## CsCl-type LuHg (space group Pm-3m)
RPBE results
cell length a: 3.698 Å
measured: a = 3.607 Å (diffraction)

## gaseous CdF2, name: cadmium difluoride
binary-encounter-Bethe (BEB) theory on Hartree-Fock orbitals with an ωB97M-V threshold results
remark: not checked against measurements
maximum total electron ionization cross section σ$_{max}$: 5.90 Å²
position of the maximum in the electron ionisation cross-section: 118 eV

## H_i near the SiO$_2$/Si(001) interface in model 3, 5.6 Å from interface 1 in a-SiO$_2$, bonded to 1 O for q = +1 and to 1 Si for q = -1
HSE results
remark: one site in one model; this method missed its lab check
isotropic H-1 hyperfine coupling constant of the atom with the largest spin density, charge state 0: 1467.0 MHz

## gas-phase reaction GeH3(iBu) → GeH2 + isobutane
transition-state theory on ωB97M-V//PBE0-D3(BJ) results
remark: not checked against measurements
log10[k∞(200 °C)/s⁻¹]: -14.3
log10[k∞(300 °C)/s⁻¹]: -9.5
log10[k∞(400 °C)/s⁻¹]: -6.0

## fluorite-type CoSi$_2$, complex of a missing Co atom and an In atom occupying a Co lattice site (VCo–InCo), in the lowest-energy configuration along its migration path
r²SCAN results
remark: not checked against measurements
P$_{min}$, lowest principal value of the elastic dipole tensor P$_{ij}$ (P > 0 for expansion): 12.5 eV
intermediate principal elastic dipole component (sign convention: positive = expansive): 16.8 eV
largest principal value of the elastic dipole tensor (positive for lattice expansion): 17.0 eV

## wurtzite AlN, nitrogen–aluminum divacancy (VN–VAl), charge +3, spin 3/2, about Cs symmetry, nucleus: Al with 4 N at 1.87 to 1.88 Å, 1.88 Å from the atom with the most spin, mean of 2 alike
PBEsol on HSE06 geometries results
remark: a state with opposed spins is lower; the ground state is unsure; the isotropic part lacks core polarization
isotropic component of the aluminum-27 hyperfine interaction: -8.61 MHz
²⁷Al dipolar hyperfine coupling b (A$_∥$ = a$_{iso}$ + 2b): 0.41 MHz

## gas-phase reaction Al(CH3CH(CH3)O)(CH3)2 + HOSiH2OSiH2OH → Al(OSiH2OSiH2OH)(CH3CH(CH3)O)(CH3) + CH4, second reactant: a molecular model of a pair of neighbouring silanols; surface modeled: silica
ωB97X-D3(BJ) results
remark: the new group bends back onto the metal, which a surface may not allow
new Al–O bond length in the first product: 1.74 Å
MBO of the newly formed Al–O bond in product 1: 0.99
q_Al (Hirshfeld, product 1): 0.53 e

## undoped tetragonal ZrO$_2$ (P42/nmc) with charge-uncompensated vacancies on 1.56% of O sites, coherent with the polar phase's (001) plane at -2% biaxial strain, in its own energetically preferred orientation, Zr$_{32}$O$_{63}$ simulation cell
r²SCAN results
remark: the same calculation in r2SCAN+rVV10 missed its lab check
tr(ε^S)/3 (static, relative): 43.0
ε$_⊥$ at constant strain (4-fold axis in-plane): 60.1
smallest eigenvalue of the static ε$_r$ tensor at zero strain change: 18.3
intermediate principal static κ at fixed strain: 50.6
largest principal low-frequency dielectric constant, clamped (fixed strain): 60.1

## the aqueous cleavage of the Si-O bond of Si(C2H5)(OH)2-OSiH3 (a cluster model of a low-k film or a silane's monolayer) by water (helped by H3PO4), 3 further explicit waters, etchant at 1 mol/L, associative path
r²SCAN-D4/SMD//B3LYP-D4 results
remark: this method missed its lab check
ΔG‡(25 °C, largest rise from reactants or any earlier minimum): 87.2 kJ mol⁻¹
log10 of the reaction rate per bond in 1/s from the Eyring equation at 25 °C with 1 M etchant: -2.5

## the gas-phase reaction SiI3N(C(CH3)(NCH3))(CH3) → CH3NC(CH3)NCH2 + SiHI3
RPBE//PBE0-D3(BJ) results
remark: the same calculation in ωB97M-V missed its lab check on main-group barriers
enthalpy barrier at 298 K for one step: 213.1 kJ mol⁻¹

## Rh(CH3C(O)CHC(CH2)O)(acac) adsorbed on Rh(111), acac: acetylacetonate
rev-vdW-DF2 results
remark: this method missed its lab check
formation energy referenced to solid Rh and gas-phase CH$_4$, H$_2$O and H$_2$: 8.95 eV

## gas-phase dissociation NtBu → tBu + N, parent molecule: tert-butylnitrene
r²SCAN-D4//ωB97X-D3(BJ) results
remark: not checked against measurements
D_0: 2.95 eV